{"formula": "Ta4C5", "sg": "I4/m", "case": "+1% biaxial strain in the (001) plane", "xc": "LDA", "electronic density of states near the Fermi level (within about 0.2 eV) [states/eV per atom]": 0.372}
{"formula": "ordered Ta0.5Nb0.5S2", "sg": "P-3m1, trigonal", "case": "-1.2% uniaxial strain parallel to [1-100]", "xc": "PBE+D3(BJ)", "unit-cell edge length a [angstrom]": 3.296, "unit-cell edge length c [angstrom]": 23.05, "D_calc [g/cm^3]": 6.112, "mean NN distance [angstrom]": 2.461, "distance from niobium to the closest atom in its first coordination shell [angstrom]": 2.461, "maximum first-shell bond length around niobium [angstrom]": 2.467}
{"formula": "Co3Ni2Si10", "sg": "C2/m", "xc": "LDA", "electronic density of states near the Fermi level (within about 0.4 eV) [states/eV per atom]": 0.216}
{"formula": "NiAs-type iron telluride", "xc": "revTPSS", "remark": "doubtful: it includes the strain energy of another functional's geometry", "ΔE_f [eV atom⁻¹]": 0.05}
{"formula": "W2MoO9", "sg": "Cmmm, orthorhombic", "xc": "HSE06@PBE", "calculated VBM–CBM gap [eV]": 1.86}
{"formula": "VCrCl6", "case": "sheet, +3% biaxial strain in its plane", "xc": "PBE", "workfunction [eV]": 5.90}
{"formula": "manganese(III) oxide", "sg": "Cmcm, orthorhombic", "xc": "PBEsol", "electronic density of states near the Fermi level (within about 0.4 eV) [states/eV per atom]": 0.493, "spin polarisation of the electronic states near the Fermi level [%]": 29.75, "maximum site-projected spin moment [μ_B]": 3.091, "ΔE relative to Ia-3 [meV atom⁻¹]": 188.8, "measured": "Mn2O3 (Pbca): ordered moment = 3.5 μB (for Mn, 2 K, neutron powder diffraction)"}
{"formula": "ordered Si0.625Ge0.375", "sg": "P-43m, cubic", "xc": "PBEsol", "unit-cell edge length a [angstrom]": 5.513, "D_calc [g/cm^3]": 3.552, "mean NN distance [angstrom]": 2.375}
{"formula": "MgZn7O8", "sg": "Pm", "xc": "PBE", "calculated minimum vertical band gap [eV]": 0.982}
{"formula": "hcp Ta", "sg": "P63/mmc", "xc": "PET-OMAD-S (machine-learned potential)", "remark": "without LO-TO splitting", "highest optical phonon frequency at Γ [cm^-1]": 224}
{"formula": "Au3Cu", "sg": "Pm-3m, cubic", "case": "+1.5% biaxial strain parallel to (001)", "xc": "EAM (force field)", "lowest q = 0 optical phonon frequency ν_opt (minus sign if imaginary) [cm^-1]": 77.54}
{"formula": "Fe2Co3Ni3", "sg": "Pmmm, orthorhombic", "xc": "LDA", "calculated VBM–CBM gap [eV]": 0.00}
{"formula": "CSi3", "sg": "P-4m2, tetragonal", "case": "at 9 GPa", "xc": "MS2", "electronic density of states at the Fermi level N(E_F) [states/eV per atom]": 0.101}
{"formula": "NdLiOS", "sg": "P4/nmm, tetragonal", "xc": "PBEsol", "mean atomic volume [Å³ per atom]": 16.0}
{"formula": "Li7Mg", "sg": "P-6m2, hexagonal", "case": "+2.4% biaxial strain parallel to (0001)", "xc": "PBEsol", "unit-cell edge length a [angstrom]": 6.221}
{"formula": "rocksalt strontium oxide", "case": "-2% uniaxial strain parallel to [001]", "xc": "rigid-ion Morse (force field)", "strain energy [meV atom⁻¹]": 3.809, "σ (uniaxial, tension positive) [GPa]": -3.729}
{"formula": "NiO", "case": "sheet", "xc": "PBEsol", "workfunction [eV]": 4.96}
{"formula": "Ti4V3MoN4", "sg": "Pmm2", "case": "-3% biaxial strain in the (010) plane", "xc": "PET-MAD-S 1.6 (machine-learned potential)", "strain energy [meV atom⁻¹]": 32.73, "average in-plane stress (σ_xx + σ_yy)/2 (tensile > 0) [GPa]": -16.12}
{"formula": "HfTa2Nb2C5", "sg": "Imm2, orthorhombic", "xc": "LDA", "electronic density of states near the Fermi level (within about 0.2 eV) [states/eV per atom]": 0.299}
{"formula": "body-centered cubic tin", "case": "at 0.5 GPa", "xc": "MACE-MPA-0 (machine-learned potential)", "single-crystal elastic constant C11 [GPa]": 49.36, "single-crystal elastic constant C12 [GPa]": 55.00, "single-crystal elastic constant C44 [GPa]": 17.65}
{"formula": "IrNiSi4", "sg": "R-3m, rhombohedral", "xc": "MACE-MPA-0 (machine-learned potential)", "lowest q = 0 optical phonon frequency ν_opt (minus sign if imaginary) [cm^-1]": 68.86}
{"formula": "HfAl", "sg": "P4/mmm, tetragonal", "xc": "PET-OMat-S (machine-learned potential)", "bulk modulus B_0 [GPa]": 105}
{"formula": "manganese telluride", "sg": "Fm-3m, cubic", "case": "+1% biaxial strain parallel to (111)", "xc": "r2SCAN", "remark": "not the ground state", "magnetic moment [Bohr magnetons per atom]": 2.40}
{"formula": "ZrSi3O8", "sg": "P2/m, monoclinic", "xc": "PBEsol", "calculated VBM–CBM gap [eV]": 1.26}
{"formula": "ScNbGa2", "sg": "P4/mmm, tetragonal", "xc": "PBEsol", "calculated VBM–CBM gap [eV]": 0.00}
{"formula": "MnFeCo3Ni3", "sg": "P4mm", "xc": "AM05", "mean atomic volume [Å³ per atom]": 10.5}
{"formula": "ordered YSc0.5Al0.5N2", "sg": "P4mm, tetragonal", "xc": "PBEsol", "remark": "without LO-TO splitting", "highest optical phonon frequency at Γ [cm^-1]": 786}
{"formula": "RuNi3Si8", "sg": "C2/m, monoclinic", "case": "at 4.5 GPa", "xc": "PBEsol", "electronic density of states near the Fermi level (within about 0.4 eV) [states/eV per atom]": 0.209}
{"formula": "B3 zinc oxide", "xc": "LDA+U", "bulk modulus B_0 [GPa]": 167, "measured": "ZnO (zincite, P63mc): bulk modulus = 141.1 GPa (adiabatic)"}
{"formula": "EuZnW2O8", "sg": "P2/c, monoclinic", "xc": "PBE+U", "ΔE_f [eV atom⁻¹]": -2.39}
{"formula": "palladium silicide", "sg": "P-62m, hexagonal", "case": "+1.2% uniaxial strain parallel to [1-100]", "xc": "r2SCAN", "electronic density of states near the Fermi level (within about 0.2 eV) [states/eV per atom]": 0.202, "strain energy [meV atom⁻¹]": 0.582, "σ (uniaxial, tension positive) [GPa]": 1.133}
{"formula": "Lu2O3", "sg": "R-3c", "xc": "TPSS", "remark": "doubtful: the result may have an error that comes from the set-up or the analysis", "hole effective mass m_h* harmonically averaged over directions [m₀]": 1.309}